Simulation summary

GGA-PBEsol predicts that SrCaS6 (space group P-4) has a static dielectric constant of 17.0.
PBEsol+D3(BJ) predicts that InAs (space group Pa-3) has a volume of 24.6 Å³ per atom. As measured, InAs (F-43m) has a volume of 27.79 Å³/atom (diffraction).
N12 gives In₂AlBAs₄ (space group Amm2) (remark: without LO-TO splitting) a highest zone-center phonon of 527 cm⁻¹.
rev-vdW-DF2 gives ZrZnAl₂ (space group Cmmm) a volume of 16.8 Å³ per atom.
PBEsol+SOC gives ZrFe₄Au (space group F4̄3m) (-1.5% (001) biaxial strain) a density of states within about 0.2 eV of the Fermi level of 1.004 states/eV per atom, a largest spin moment on one atom of 2.083 μB and a largest orbital moment on one atom, in size of 0.052 μB.
PET-OMat-S (machine-learned potential) gives ordered Mg₀.₂Zn₀.₈S₀.₂Se₀.₈ (space group R3m) an elastic constant C44 of 20.89 GPa, a Poisson's ratio (Hill average) of 0.302, a longitudinal speed of sound in a polycrystal of 4.438 km/s, a transverse speed of sound in a polycrystal of 2.364 km/s and an elastic Debye temperature of 274.3 K.
HSE predicts that MgCdSn2P2As2 (space group P1) (-1.5% uniaxial strain along [100]) has a lattice constant a of 5.928 Å, a lattice constant b of 6.049 Å, a lattice constant c of 7.242 Å, a density of 4.599 g/cm³, a mean distance to the nearest neighbour of 2.551 Å and a shortest distance from Cd to its first shell of neighbours of 2.573 Å.
HSE predicts that AgLi₂PS₄ (space group I4̄2m) has a lattice constant a of 5.608 Å, a lattice constant c of 10.19 Å, a density of 2.912 g/cm³, a mean distance to the nearest neighbour of 2.211 Å, a shortest distance from Ag to its first shell of neighbours of 2.615 Å and a longest distance from Ag to its first shell of neighbours of 2.615 Å.
revM11 predicts that cooperite (platinum(II) sulfide) (+1.5% [001]/[100] shear strain) has a calculated smallest direct gap of 7.083 eV. Measurements on PtS (tetragonal, B17, P42/mmc) find a band gap of 0.64 eV (polycrystal, thermal gap, p-type).
r²SCAN predicts that Cu2IrAg (space group Pmmm) has a volume of 13.7 Å³ per atom.
Stillinger-Weber (force field) predicts that Cd₆S₅Te (space group Cm) has a volume of 26.2 Å³ per atom.
mTASK gives NbNi (space group Cmcm) a density of states within about 0.2 eV of the Fermi level of 0.979 states/eV per atom and a mean Fermi velocity of 3.005 10⁵ m/s.
r2SCAN+rVV10 predicts that kesterite Cu2ZnSnSe4 (space group I-4) (at 3 GPa) has a volume of 21.9 Å³ per atom. Experimentally, Cu2ZnSnSe4 (I-42m) at ambient pressure has a volume of 22.93 Å³/atom (diffraction).
r²SCAN predicts that In₂Al₂N₃As (space group Pm) (-2% (001) biaxial strain) has a lowest optical phonon at the zone centre (negative if imaginary) of 58.62 cm⁻¹.
r²SCAN gives SrLa₂Hg₃ (space group P4/mmm) a lowest optical phonon at the zone centre (negative if imaginary) of 39.28 cm⁻¹.
optB88-vdW gives L12 MnNi₃ (-0.8% (001) biaxial strain) a density of states within about 0.2 eV of the Fermi level of 1.099 states/eV per atom, a mean Fermi velocity of 2.431 10⁵ m/s, a spin polarisation near the Fermi level of 5.84 %, a largest spin moment on one atom of 3.147 μB, an energy relative to the unstrained cell of 1.077 meV/atom and a mean in-plane stress, positive in tension of -1.970 GPa. As measured, unstrained MnNi3 (Pm-3m) has an ordered moment of 3.2 μB (for Mn, ordered alloy).
PET-MAD-S 1.6 (machine-learned potential) gives Cr₆N (space group P3̄1m) (remark: without LO-TO splitting) a highest zone-center phonon of 701 cm⁻¹.
r²SCAN predicts that ordered Cd₀.₇₅Zn₀.₂₅S₀.₇₅Se₀.₂₅ (space group R3m) has a formation energy of -0.83 eV per atom.
HSE12s predicts that TiCu₃ (space group I4/mmm) (in the TiAl₃ lattice) has a magnetic moment of 0.26 μB per atom.
rVV10 predicts that ordered HfS₁.₅Se₀.₅ (space group P3̄m1) has a lowest optical phonon at the zone centre (negative if imaginary) of 52.66 cm⁻¹.
MACE-MPA-0 (machine-learned potential) gives Zr₂V₃Cr (space group R3̄m) (remark: doubtful: it relaxed to a cell whose proportions differ from the given one's by over 8%) an elastic constant C44 of 36.74 GPa, a Poisson's ratio (Hill average) of 0.385, a longitudinal speed of sound in a polycrystal of 5.227 km/s, a transverse speed of sound in a polycrystal of 2.260 km/s and an elastic Debye temperature of 299.9 K.
HSE gives vanadium disilicide (VSi₂) (space group Fddd) (-0.5% (100) biaxial strain) a volume of 12.3 Å³ per atom. Experiment gives unstrained VSi2 (P6422) a volume of 12.82 Å³/atom (diffraction).
MACE-MPA-0 (machine-learned potential) predicts that In3Al2As3Sb2 (space group R3m) has a lowest optical phonon at the zone centre (negative if imaginary) of 26.04 cm⁻¹.
PET-OMat-S (machine-learned potential) gives MoNiSi2 (space group P4/nmm) a formation energy of -0.46 eV per atom.